RPBE run on In2Al3Sb5 [R3m] finished: cell volume per atom = 33.5 Å^3/atom
HSE03 run on Hf4PtS2Se8 [P3m1] finished: computed minimum direct energy gap = 1.456 eV
DFT (PBE) run on MnFe2Pt2Ni7 [Pmmm] finished: net spin moment = 1.20 μ_B/atom
GFN1-xTB (tight binding) run on SiGe7 [Pmm2], +0.75% shear strain between [100] and [010] (remark: without LO-TO splitting) finished: highest Γ-point phonon frequency = 310 1/cm
DFT (PBEsol) run on MoRu2Ir2Al4 [P3m1], +1.5% uniaxial strain along [0001] finished: cell volume per atom = 16.7 Å^3/atom
DFT (PBEsol) run on ZnSnPBi [I212121] finished: enthalpy of formation = 0.02 eV/atom
DFT-LDA run on Mg2CdPAs [P3m1], +1.2% biaxial strain in the (0001) plane finished: computed minimum direct energy gap = 0.360 eV
DFT (PBE) run on BaAu4Bi2 [R-3m], +2% biaxial strain in the (0001) plane finished: strain perpendicular to the (0001) plane = -2.072 %
DFT (PBEsol) run on Rh [Fm-3m] finished: cell volume per atom = 13.6 Å^3/atom; vs experiment: volume = 13.75 Å³/atom (diffraction)
MACE-MPA-0+D3(BJ) (machine-learned potential) run on Sn4S5Se3 [Cm] finished: lowest zone-center optical phonon frequency (negative if imaginary) = 28.38 1/cm
PET-MAD-S 1.6+D3(BJ) (machine-learned potential) run on ZnSiN2 [P3m1] finished: enthalpy of formation = -0.73 eV/atom
DFT-LDA run on AlBNP [P3m1], on the lattice of GaBNP (remark: without LO-TO splitting) finished: highest Γ-point phonon frequency = 869 1/cm
GFN1-xTB (tight binding) run on rock salt gallium(III) nitride finished: elastic Debye temperature θD = 485.2 K; vs experiment: GaN (P63mc): Debye temperature = 600 K (298 K)
PET-MAD-S 1.6 (machine-learned potential) run on W2MoO9 [Cmmm] finished: cell volume per atom = 14.9 Å^3/atom
GLLB-SC run on NaSrP [P-62m], -0.5% biaxial strain in the (0001) plane finished: computed minimum direct energy gap = 3.086 eV
PET-MAD-S 1.6 (machine-learned potential) run on W2Mo5N7 [P-6m2] finished: cell volume per atom = 10.1 Å^3/atom
EAM (force field) run on θ-Al2Cu [I4/mcm], at 6 GPa finished: cell volume per atom = 14.1 Å^3/atom; vs experiment: Al2Cu (I4/mcm) at ambient pressure: volume = 14.96 Å³/atom (diffraction)
DFT-LDA run on AgGaSeTe [P3m1], on the lattice of InGaSeTe finished: density of electronic states g(E) within roughly 0.2 eV on either side of the Fermi level = 0.678 states/eV per atom
PET-OMat-S (machine-learned potential) run on MnNiC2O6 [R-3] finished: bulk modulus K = 109 GPa
DFT (PBEsol) run on marcasite-type nickel diarsenide, +2.4% biaxial strain in the (001) plane, other dimensions held finished: average nearest-neighbor distance = 2.385 Å, shortest Ni nearest-neighbour distance = 2.385 Å, longest Ni bond length in the first coordination shell = 2.407 Å
PW91 run on AlBCO, sheet (remark: doubtful) finished: conduction band minimum below the vacuum level = 3.12 eV
r2SCAN meta-GGA run on V2PBr [Amm2], at 2.5 GPa finished: density of electronic states g(E) within roughly 0.4 eV on either side of the Fermi level = 0.542 states/eV per atom, spin polarization P close to the Fermi level = 19.74 %, largest single-site spin moment (m_max) = 1.471 μB
MACE-MPA-0 (machine-learned potential) run on Ni4GeSi3 [Pm], +1.6% biaxial strain in the (001) plane, other dimensions held finished: E_strained − E_unstrained = 6.885 meV/atom, mean biaxial stress (tension positive) = 5.300 GPa
vdW-DF run on YSc2AlN4 [I4/mmm], -3.6% uniaxial strain along [001], other dimensions held finished: computed energy gap = 0.41 eV
DFT (PBEsol) run on paraelectric LN finished: computed energy gap = 2.54 eV; vs experiment: LiNbO3 (R3c): band gap = 4.0 eV (approximate)
r2SCAN meta-GGA run on In4P3As [I-42m] finished: hole effective mass (harmonic mean over directions) = 0.134 m₀, Hill shear modulus = 33.18 GPa, isotropic Young's modulus in the Voigt–Reuss–Hill (VRH) scheme = 85.17 GPa, elastic constant C11 = 94.26 GPa, elastic constant C12 = 51.21 GPa
rigid-ion Morse (force field) run on ZrTi3O8 [P-4m2], -1.5% uniaxial strain along [001] finished: E_strained − E_unstrained = 1.546 meV/atom, uniaxial stress σ (positive in tension) = -2.722 GPa
DFT (PBEsol) run on VSiC2 [P3m1], on the lattice of MoSiC2 finished: average nearest-neighbor distance = 1.932 Å, mean distance between the vanadium site and the 4 closest atoms = 1.987 Å
SCAN run on Mo4S3Se5 [Pm], +1% uniaxial strain along [100] finished: computed minimum direct energy gap = 1.312 eV
MACE-MPA-0 (machine-learned potential) run on V3Te4 [P63/m] (remark: doubtful: it relaxed to a cell whose proportions differ from the given one's by over 8%) finished: bulk modulus K = 30 GPa
PET-OMat-S+D3(BJ) (machine-learned potential) run on HfSnS4 [P3m1], -2% biaxial strain in the (0001) plane finished: cell volume per atom = 21.6 Å^3/atom
PET-OMat-S (machine-learned potential) run on Al2PdAu [Fm-3m] finished: bulk modulus K = 140 GPa